First-principles data

compound & symmetry & case & functional & remark & result & expt. \\
\hline
(213) Mn$_4$Rh$_3$Pt surface & I4/mmm & - & r2SCAN & - & surface energy 2.17 J/m² & - \\
(100) LaNiSb surface & F-43m & without spin polarization & r2SCAN & - & surface energy 0.85 J/m² & - \\
NaYVO$_4$ & P-42$_1$m & - & r²SCAN+U & - & bulk modulus 119 GPa & - \\
ordered W$_{0.5}$Mo$_{0.5}$O$_2$ & Pmc2$_1$ & - & r²SCAN+U & - & gain of a spin spiral over the lowest collinear order 0.0 meV per magnetic atom; twist of the spin spiral 0 ° per nm; angle from collinear of the spiral's nearest spins that turn 0.00 °; share of a twist's cost that competing couplings take away 40 % & - \\
RuSiO$_4$ & I-4 & - & r2SCAN & - & energy of formation -1.56 eV per atom & - \\
Ba$_3$LaRu$_2$O$_9$ & P6$_3$/mmc & - & r2SCAN & the magnetic order is undecided & largest atomic moment 1.36 μB; magnetisation 0.00 T; lead of parallel spins over the best other order -10 meV per magnetic atom & ordered moment 1.3 μB (6-layer polytype, for Ru, 1.5 K, neutron powder diffraction) \\
ZrSnW$_2$N$_6$ & P1 & - & r²SCAN+rVV10 & - & density 9.28 g/cm³; energy above competing phases 175 meV/atom; cohesive energy 6.08 eV/atom & - \\
Ba$_4$Zn$_3$Fe$_2$Si$_3$O$_{16}$ & P2$_1$ & - & r2SCAN & - & energy of formation -2.64 eV per atom & - \\
RuPoBr$_6$ & P-31m & - & r²SCAN+rVV10 & - & energy of formation -0.40 eV per atom & - \\
Cs$_3$Ge$_8$Bi & Imm2 & - & r²SCANh & - & energy of formation -0.12 eV per atom & - \\
Ba$_2$Ni$_3$ & P-3m1 & - & r2SCAN & - & energy of formation -0.02 eV per atom & - \\
KAgMnTe2 & No. 129 & (1 0 5)-oriented surface & r²SCAN+rVV10 & - & surface energy 0.33 J/m² & - \\
Co$_2$ClF$_3$ & R-3m & - & r²SCAN+U+rVV10 & - & largest atomic moment 2.51 μB; magnetisation 0.00 T; lead of parallel spins over the best other order -52 meV per magnetic atom & - \\
SrZrO$_3$ & Imma & - & DD-r²SCANH with spin-orbit coupling & - & excess of the least direct gap over the band gap by DD-r2SCANH 0.14 eV & - \\
KNaBaSrIr$_6$Ge$_6$ & Pmm2 & - & r2SCAN & - & volume 21.1 Å³ per atom & - \\
In2O3 & P42/nmc & - & r2SCAN & - & energy of formation -1.68 eV per atom & In2O3 (Ia-3): formation enthalpy -927.4 kJ/mol (298 K) \\
RhO2 & P-3m1 & - & r2SCAN & the magnetic order is undecided & largest atomic moment 0.23 μB; magnetisation 0.00 T; size of the spin polarisation at Fermi level 0.00 %; lead of parallel spins over the best other order -2.6 meV per magnetic atom & - \\
(0001) Ca$_4$Y$_2$Mn$_3$Al$_9$ surface & P-3m1 & - & r2SCAN & - & surface energy 1.12 J/m² & - \\
B20 NiSi & P2$_1$3 & - & r2SCAN & - & volume 11.1 Å³ per atom & NiSi (Pnma): volume 12.15 Å³/atom (diffraction) \\
Co$_2$PtS$_3$ & P4$_2$/mmc & - & r²SCAN+rVV10 & - & energy of formation -0.48 eV per atom & - \\
Sr$_2$NiGa$_5$Si & Amm2 & - & r2SCAN & - & energy of formation -0.49 eV per atom & - \\
LiAg$_2$VO$_4$ & P2$_1$/c & - & r2SCAN & - & calculated band gap 1.90 eV & - \\
Cu$_4$Ti$_3$O$_8$ & P2/m & - & r2SCAN & - & energy of formation -2.14 eV per atom & - \\
BeAl$_2$Ge$_2$As$_4$ & C2 & - & r²SCAN+rVV10 & - & calculated band gap 1.09 eV & - \\